Computed values

Within vdW-DF-C09, bcc niobium metal (+1.8% [110]/[001] shear strain) (remark: doubtful: differences from other cells or methods may come from unequal k-meshes, smearings or other settings) is found to have an energy relative to the unstrained cell of 0.380 meV/atom and a shear stress of 0.354 GPa.

Within DFT-r2SCAN, Ba4AsO6 (space group R-3c) is found to have a density of 6.116 g/cm³, a mean distance to the nearest neighbour of 2.296 Å, a lattice constant a of 10.27 Å, a lattice constant c of 12.84 Å and a mean distance from the As site to its 6 nearest neighbours of 2.054 Å.

orthorhombic Co3Ga (space group #71) was studied in PBEsol+SOC, where its net magnetic moment equals 1.07 μB/atom.

orthorhombic CaMgMn4O10 (space group #38) was studied in MACE-MPA-0 (machine-learned potential) (remark: not the ground state), where its volume equals 13.7 Å³/atom.

tetragonal Y2Mn3OsSi4 (space group #115) was studied in HISS, where its net magnetic moment equals 1.16 μB/atom.

CsCl-type plutonium selenide was studied in DFT-HSE06 (remark: doubtful; without LO-TO splitting), where its highest zone-center phonon frequency equals 109 cm-1.

Within DFT-r2SCAN, Pd5AuIn4 (space group P4/mmm) (+3% biaxial strain in the (100) plane) is found to have a density of states within about 0.2 eV of the Fermi level of 0.331 states/eV per atom, an energy relative to the unstrained cell of 8.270 meV/atom and a mean in-plane stress, positive in tension of 2.810 GPa.

tetragonal Fe7Ga (space group #139) was studied in DFT-PBEsol, where its elastic constant C33 equals 221.6 GPa, its elastic constant C44 equals 137.7 GPa, its largest spin moment on one atom equals 2.338 μB, its Poisson's ratio (Hill average) equals 0.269, its longitudinal speed of sound in a polycrystal equals 5.574 km/s and its transverse speed of sound in a polycrystal equals 3.132 km/s.

orthorhombic RePt3O6 (space group #65) was studied in DFT-HSE06 (remark: doubtful: the cell is unstable against strain in DFT), where its shear modulus (Hill average) equals 73.84 GPa, its Young's modulus (Hill average) equals 202.8 GPa, its Poisson's ratio (Hill average) equals 0.373, its longitudinal speed of sound in a polycrystal equals 5.320 km/s, its transverse speed of sound in a polycrystal equals 2.394 km/s and its elastic Debye temperature equals 359.5 K.

Within DFT-HSE06, tetragonal SrPdGe3 (space group #107) is found to have a calculated band gap of 0.00 eV. In the lab, it shows a band gap of 0 eV (BaNiSn3 type, a metal, no gap).

Within DFT-r2SCAN, trigonal Fe2Co3 (space group #156) is found to have a density of states within about 0.2 eV of the Fermi level of 0.829 states/eV per atom, a spin polarisation near the Fermi level of -69.83 % and a largest spin moment on one atom of 2.794 μB.

monoclinic C6H6N2O4S (space group #9) (+1.5% [001]/[010] shear strain) was studied in GLLB-SC (remark: doubtful), where its mean electron effective mass equals 8.25 m_e.

orthorhombic CrAsSiO (space group #51) was studied in DFT-PBEsol, where its net magnetic moment equals 0.59 μB/atom.

Within HSE06+D3, triclinic C22H14 (pentacene) (space group #2) is found to have a calculated band gap of 1.26 eV. Experimentally, it has an optical gap of 1.78 eV (10 K, reflectance and transmission).

Within DFT-r2SCAN, rhombohedral PbSnMg2Se4 (space group #160) is found to have a formation energy of -0.95 eV/atom.

Within PET-OMat-S (machine-learned potential), monoclinic Cu2CdGeS3Se (space group #8) (remark: without LO-TO splitting) is found to have a highest zone-center phonon frequency of 340 cm-1.

orthorhombic MnFeCo2Ge2 (space group #26) was studied in DFT-r2SCAN, where its density of states within about 0.4 eV of the Fermi level equals 0.544 states/eV per atom, its spin polarisation near the Fermi level equals -41.81 % and its largest spin moment on one atom equals 3.401 μB.

orthorhombic Sb2SeO6 (space group #68) was studied in DFT (LDA) (remark: doubtful: it includes the strain energy of another functional's geometry), where its formation energy equals -1.17 eV/atom.

Within DFT-r2SCAN, WMoCo3Al3 (space group Pmm2) is found to have a net magnetic moment of 0.67 μB/atom.

Within PET-MAD-S 1.6 (machine-learned potential), monoclinic Ga2Al4N5As (space group #8) is found to have a shear modulus (Hill average) of 100.8 GPa, a Young's modulus (Hill average) of 251.9 GPa, a Poisson's ratio (Hill average) of 0.249, a Vickers hardness (empirical estimate) of 15.23 GPa, a longitudinal speed of sound in a polycrystal of 8.238 km/s and a transverse speed of sound in a polycrystal of 4.763 km/s.

Within WC, tetragonal CaMg2Ag4 (space group #139) (remark: doubtful) is found to have a density of states within about 0.2 eV of the Fermi level of 0.342 states/eV per atom.

Within DFT-r2SCAN, LuAlB2O6 (space group R-3) (+0.8% biaxial strain in the (0001) plane) is found to have a volume of 9.6 Å³/atom.

Within M05-2X, monoclinic CuBSSe (space group #9) is found to have a calculated smallest direct gap of 4.829 eV.

Within r2SCAN+D3(BJ), Ti2WS4Se2 (space group Cm) is found to have a mean distance from the W site to its 6 nearest neighbours of 2.440 Å.